Computed values

Calculations on HfPtS4 in P2/m with PBE+D3(BJ) yield a CBM effective mass of 0.41 m_e.

When ScN (Fm-3m) is measured, the volume is 11.46 Å³/atom (diffraction). With PET-MAD-S 1.6 (machine-learned potential), we obtain for rock-salt ScN in Fm-3m a cell volume per atom of 11.2 Å³ per atom.

With PBE+D3, we obtain for In$_{2}$NAs in P-4m2, No. 115 a cell volume per atom of 21.6 Å³ per atom.

With DFT-PBEsol, we obtain for Sr2HfTiO6 in P4/m an a of 5.598 angstrom, a c-axis lattice parameter of 4.046 angstrom, a mass per unit volume of 6.516 g/cc and an average nearest-neighbor distance ⟨d$_{NN}$⟩ of 2.107 angstrom.

Calculations on chromium thiophosphate (CrPS$_{4}$) in C2/m, No. 12 ((001)-plane biaxial strain: -0.75%) with rev-vdW-DF2 (remark: doubtful) yield a harmonic average of the effective mass of holes over crystal directions of 1.126 m_e.

Calculations on In2Al2P3Sb in Cmm2 (Cmm2 order) with rev-vdW-DF2 yield a cell volume per atom of 25.6 Å³ per atom.

Calculations on WCr$_{3}$N$_{4}$ in P-6m2, No. 187 ((11-20)-plane biaxial strain: -1.6%) with SevenNet-0 (machine-learned potential) yield a cell volume per atom of 8.9 Å³ per atom.

Calculations on a sheet of Pt$_{3}$Se$_{4}$Te$_{2}$ with DFT-PBEsol yield an a of 3.845 angstrom, an average nearest-neighbor distance ⟨d$_{NN}$⟩ of 2.565 angstrom, an out-of-plane distance between the outermost atoms of 12.56 angstrom, a shortest Te–neighbor distance in the first coordination shell of 2.609 angstrom and a longest Te–neighbour distance in the first coordination sphere of 2.629 angstrom.